Calculated properties

## SrCo4B4 [P42/n], (130) surface
r2SCAN meta-GGA results
work function: 3.9 eV

## Cr3Te4 [C2/m, no. 12], (100) facet
r2SCAN meta-GGA results
work function: 5.2 eV
expt.: Cr3Te4 (C2/m): work function 5.49 eV (film, 7 nm, synchrotron photoemission)

## PaZn3 [P6_3/mmc, no. 194], (11-20) facet
r2SCAN meta-GGA results
work function: 4.2 eV

## BeRe2 [I4/mcm, no. 140], (103) facet
r2SCAN meta-GGA results
work function: 4.6 eV

## NSc3Zn [Imma, no. 74], (121) facet
r2SCAN meta-GGA results
work function: 2.5 eV

## Pd9Si2 [Pnma, no. 62], (011) facet
r2SCAN meta-GGA results
work function: 4.7 eV

## Al3NiZr2 [R-3m, no. 166], (21-31) facet, no spin
DFT (PBEsol) results
work function: 3.9 eV

## C3TaV5 [C2/m, no. 12], (010) facet
r2SCAN meta-GGA results
work function: 3.5 eV

## Pb3Rh2 [R-3c, no. 167], (01-12) facet
r2SCAN meta-GGA results
work function: 4.0 eV

## Cu2GaGeLa [P4/nmm, no. 129], (112) facet
r2SCAN meta-GGA results
work function: 3.8 eV

## Mn3Ni5 [Cmmm, no. 65], (221) facet
r²SCAN+rVV10 results
work function: 4.8 eV

## GeMn3Ti2 [P6_3/mmc, no. 194], (11-22) facet
r2SCAN meta-GGA results
work function: 4.0 eV

## Ca2CuPd3 [R-3m, no. 166], (20-25) facet
r2SCAN meta-GGA results
work function: 3.2 eV

## CsCu4S3 [P4/mmm, no. 123], (001) facet
r2SCAN meta-GGA results
work function: 1.2 eV

## LaPd2Ti2 [C2/m, no. 12], (100) facet
r2SCAN meta-GGA results
work function: 2.8 eV

## Co2ZrAl [Fm-3m], (110) surface
r2SCAN meta-GGA results
work function: 4.1 eV

## In7K2 [P-3m1, no. 164], (10-10) facet
r2SCAN meta-GGA results
work function: 3.0 eV

## BiC3Ti4 [R-3m, no. 166], (0001) facet
r2SCAN meta-GGA results
work function: 4.7 eV

## Hf4NbScSi4 [P4/m, no. 83], (310) facet
r2SCAN meta-GGA results
work function: 3.9 eV

## Co3Fe [Pm-3m, no. 221], (221) facet
r2SCAN meta-GGA results
work function: 4.7 eV

## fcc H2Sc, (331) facet
r2SCAN meta-GGA results
work function: 2.4 eV

## CuAl2-type NiTa2 [I4/mcm, no. 140], (101) facet, no spin
r2SCAN meta-GGA results
work function: 4.3 eV

## CaGe2Li [Pnma, no. 62], (102) facet
r2SCAN meta-GGA results
work function: 2.9 eV

## CHf3Si [Cmcm, no. 63], (130) facet
r2SCAN meta-GGA results
work function: 4.1 eV